| Formula | Symmetry | Case | Method | Remark | Result | lab value |
|---|---|---|---|---|---|---|
| orthorhombic ordered Hf0.25Zr0.5Ti0.25N | No. 74 | Imma-type order, 46% pairs of dissimilar atoms | DFT-LDA | - | mean density of states in a window of roughly ±0.4 eV centred on EF 0.366 states/eV per atom | - |
| rhombohedral Pb3PdVO6 | No. 167 | - | PBE+U | - | magnetization M 0.19 Bohr magnetons per atom | - |
| Fe3Co2Ni | Cmmm | - | MACE-MPA-0 (machine-learned potential) | without LO-TO splitting | ω_max(Γ) 249 cm-1 | - |
| tetragonal Au5HI4 | No. 139 | - | r2SCAN+D3(BJ) | - | calculated density 7.895 g/cm³; mean nearest-neighbor separation 2.293 Å; a-axis lattice constant 12.11 Å; c lattice constant 4.285 Å; average distance from the I site to its 2 nearest neighbors 2.692 Å | - |
| monoclinic YGa2AlP4 | No. 8 | under 1.5 GPa | HSE06@PBE | - | calculated min. direct gap 2.017 eV | - |
| hexagonal LiGaGe | No. 186 | biaxial ε∥ = -2%, (0001) plane | rSCAN | - | calculated min. direct gap 0.413 eV | - |
| hexagonal CuGaSe2 | No. 194 | biaxial ε∥ = +3%, (0001) plane | DFT (PBEsol) | - | energy relative to the unstrained structure 10.84 meV/atom; average in-plane stress (tensile positive) 2.474 GPa | - |
| rhombohedral Cs2O | No. 166 | biaxial ε∥ = -1%, (0001) plane | DFT (PBE) | - | a-axis lattice constant 4.221 Å; c lattice constant 22.57 Å; calculated density 4.031 g/cm³; mean nearest-neighbor separation 2.881 Å; shortest bond length from O to its first coordination sphere 2.881 Å; first-shell O bond distance (max.) 2.881 Å | unstrained Cs2O (R-3m): a = 4.256, c = 18.99 Å (diffraction), density = 4.65 g/cm³ |
| Gd3AlC | Pm-3m | +0.5% biaxial strain in the (001) plane | CHGNet 0.3.0 (machine-learned potential) | - | energy relative to the unstrained structure 0.469 meV/atom; average in-plane stress (tensile positive) 0.583 GPa | - |
| tetragonal LaMn4In8 | No. 139 | - | DFT (PBEsol) | - | heat of formation -0.02 eV per atom | - |
| orthorhombic GaVO4 | No. 65 | - | SevenNet-l3i5 (machine-learned potential) | - | lowest optical-branch frequency at the BZ center (negative for an imaginary mode) -194.3 cm-1 | - |
| trigonal Ag2Pb3 | No. 164 | - | PBE+D3(BJ) | - | lowest optical-branch frequency at the BZ center (negative for an imaginary mode) 42.53 cm-1 | - |
| rhombohedral ordered ZnS0.2Te0.8 | No. 160 | - | MACE-MPA-0 (machine-learned potential) | - | elastic constant C44 18.11 GPa; Poisson's ratio (Hill) 0.307; longitudinal sound speed in the polycrystalline material 3.781 km s⁻¹; polycrystalline transverse sound velocity 1.995 km s⁻¹; Debye temperature from elastic wave velocities 218.7 K | - |
| rhombohedral Fe3SO6 | No. 146 | - | DFT (PBEsol) | - | magnetization M 0.40 Bohr magnetons per atom | - |
| monoclinic PdNi3Sn2Si2 | No. 6 | biaxial ε∥ = -1%, (001) plane | DFT (PBEsol) | - | mean density of states in a window of roughly ±0.2 eV centred on EF 0.453 states/eV per atom; energy relative to the unstrained structure 1.553 meV/atom; average in-plane stress (tensile positive) -1.591 GPa | - |
| orthorhombic CrVO3F | No. 63 | - | r2SCAN meta-GGA | - | magnetization M 0.67 Bohr magnetons per atom | - |
| YInTe2Cl2 | - | sheet, +4.8% biaxial strain in its plane | DFT (PBEsol) | doubtful | E_vac − E_VBM 5.97 eV | - |
| orthorhombic ordered Sn0.75Ge0.25O2 | No. 71 | - | HSE06@PBE | - | calculated min. direct gap 2.783 eV | - |
| In2AlAs3 | I-4m2 | -2% uniaxial strain along [110] | MACE-MPA-0 (machine-learned potential) | - | energy relative to the unstrained structure 1.254 meV/atom; uniaxial stress σ (positive in tension) -0.692 GPa | - |
| trigonal CuGe2SnO5 | No. 156 | biaxial ε∥ = +1%, (0001) plane | rev-vdW-DF2 | - | atomic volume 14.8 Å^3/atom | - |
| WSeTe | - | sheet, ε_biax = +1.2% in plane | DFT-LDA | doubtful | E_vac − E_VBM 5.59 eV | - |
| LuYAl2O6 | P4/mmm | - | MACE-MPA-0 (machine-learned potential) | without LO-TO splitting | ω_max(Γ) 807 cm-1 | - |
| Li2TiMoO6 | R-3 | - | SevenNet-l3i5 (machine-learned potential) | - | lowest optical-branch frequency at the BZ center (negative for an imaginary mode) -198.5 cm-1 | - |
| Al2AsSb | R3m | - | DFT (PBEsol) | - | bulk modulus B0 61 GPa | - |
| RbSbF6 | R-3 | - | HSE06@PBE | - | calculated Eg 7.76 eV | - |
| monoclinic ScGaO3 | No. 8 | lattice fixed to that of InGaO3 | MACE-MPA-0+D3(BJ) (machine-learned potential) | - | lowest optical-branch frequency at the BZ center (negative for an imaginary mode) 63.17 cm-1 | - |
| cubic Al2Pt | No. 225 | lattice fixed to that of Al2Cu | vdW-DF-cx | - | mean density of states in a window of roughly ±0.2 eV centred on EF 0.376 states/eV per atom; avg. Fermi velocity vF 10.12 10⁵ m/s | - |
| cubic Ni3O4 | No. 227 | - | DFT (PBEsol) | - | a-axis lattice constant 8.009 Å; calculated density 6.208 g/cm³; mean nearest-neighbor separation 1.890 Å | - |
| orthorhombic ordered Mg0.6Cd0.4O | No. 71 | biaxial ε∥ = +3%, (001) plane | DFT (PBEsol) | - | conduction-band effective mass 0.23 m_e | - |
| zinc-blende CdS | F-43m | - | TPSS | - | atomic volume 26.2 Å^3/atom | volume = 24.81 Å³/atom (diffraction) |
| antiperovskite Ca3PbO | - | - | SevenNet-l3i5 (machine-learned potential) | - | atomic volume 23.3 Å^3/atom | volume = 22.77 Å³/atom (diffraction) |
| rock-salt MgO | - | +2.4% biaxial strain parallel to (001), zero out-of-plane strain | DFT (PBE) | - | calculated Eg 4.03 eV | unstrained MgO (rock-salt, Fm-3m): band gap = 7.8 eV (approximate) |